Simulation summary

At the r2SCAN level, tetragonal SrCu2Sb2 in #129 shows a lattice constant a of 4.566 Å, a lattice constant c of 10.77 Å, a density of 6.777 g/cm³, a mean distance to the nearest neighbour of 2.784 Å and a shortest distance between two atoms of 2.567 Å. Experiment gives it a = 4.516, c = 10.901 Å (CaBe2Ge2-type tetragonal, 300 K, powder XRD).

According to PBE, a thin film exposing the (100) face of Au5Ag (around 14 Å thick, {111} surface in the parent cubic setting, substitutional Pt on the outermost Au sites) has a work function of 5.8 eV.